Simulation summary

crystal & symmetry & system & expt. & functional & remark & result \\
\hline
GaIrV$_2$O$_8$ & C2/m & - & - & r2SCAN+U & - & density 5.74 g/cc; formation energy with respect to competing phases 25 meV per atom \\
B$_{96}$CO$_{15}$ & R3m & - & - & r²SCAN & - & magnetization M 0.00 μB/atom \\
Mg$_3$BeS$_4$ & Pmn2$_1$ & - & - & HSE06 & - & magnetization M 0.00 μB/atom \\
HfFe$_2$Si$_2$ & I4/mmm & (103) slab & - & RPBE & relaxed again to a c axis 12% shorter than its try's & DFT-RPBE adsorption energy E$_{ads}$ of H -0.29 eV \\
Y$_2$O$_2$(O$_2$) & C2/m & - & - & r2SCAN+rVV10 & - & surface energy weighted by Wulff facet area fractions 0.96 J m⁻²; Wulff area ratio A$_{hkl}$/A$_{total}$ for the dominant form 45 %; flatness of the equilibrium crystal shape 1.55; elongation of the Wulff shape 1.09; sphericity (Wulff construction) 0.81; E$_{form}$ (5 nm NP) -3.144 eV atom⁻¹ \\
HfTiO4 & Pca21 & - & - & r²SCAN & - & V/N 10.8 A^3/atom \\
Mn$_2$FeN$_3$ & I4/mmm & - & - & r²SCAN & - & bulk elastic modulus 204 GPa \\
Ba2Ir2Al & C2/c & - & - & r²SCAN & - & modulus of rigidity 24 GPa; elastic modulus 65 GPa \\
Ti$_2$ReAl & Fm-3m & (331) slab & - & PBEsol & - & surface energy 2.44 J m⁻² \\
Y2HfN3 & P63/mmc & - & - & r²SCAN & - & formation energy -1.88 eV atom⁻¹ \\
CsBa$_2$Sr$_4$Ca$_2$H$_5$S$_6$ & I4/mmm & (110) slab & - & r²SCAN & - & surface energy 0.42 J m⁻² \\
La$_7$Ni$_8$HfO$_{16}$(O$_2$)$_8$ & P1 & - & - & r2SCAN+U & - & formation energy -1.92 eV atom⁻¹ \\
BaRu$_4$P$_3$ & P4/mmm & - & - & r²SCAN & - & bulk elastic modulus 117 GPa \\
V$_5$S$_8$ & C2/m & - & - & r²SCAN & - & V/N 17.4 A^3/atom \\
Ti$_4$SnC$_3$ & P6$_3$/mmc & (10-10) slab & - & r²SCAN & - & vacuum work function 3.90 eV \\
ordered Na$_{0.75}$Li$_{0.25}$CdAlP$_2$ & P1 & (-122) slab & - & r²SCAN & - & surface energy 0.59 J m⁻² \\
PbCu$_2$O$_2$ & C2/c & - & band gap = 1.7 eV (powder, optical measurement) & HSE06 & - & calculated band gap 1.57 eV \\
Ba2O(N3)F & C2/c & (100) surface & - & r2SCAN+rVV10 & about 1.1 eV less on a face of like energy & IE (semilocal DFT) 5.58 eV; E$_{vac}$ − E$_{CBM}$ (semilocal DFT) 1.59 eV \\
AcMg$_3$Sb$_3$ & R-3 & - & - & r2SCAN+rVV10 & - & modulus of rigidity 26 GPa; elastic modulus 65 GPa \\
YScS3 & Pnma & (101) surface & - & r²SCAN & - & surface energy 0.77 J m⁻² \\
Hf$_2$TiGeO$_8$ & I-4 & - & - & r2SCAN+rVV10 & or more & electron effective mass in the heaviest direction 50 m_0 \\
Zn2SnGeAs4 & I-4 & - & - & r²SCAN & - & V/N 23.9 A^3/atom \\
Gd$_2$O(CO$_3$)$_2$ & P321 & - & - & an estimate of Ce³⁺'s light (PBEsol ΔSCF and a learned potential's force constants, scaled to measurement) & in a strongly distorted host & estimated Ce³⁺ 5d–4f photoluminescence (PL) energy 3.35 eV \\
Tc$_6$CoIr$_3$ & P2$_1$/m & point defect V$_\text{Co}$[0] & - & r²SCAN & - & net moment change per monovacancy (ΔM$_{vac}$) 0.65 μ_B \\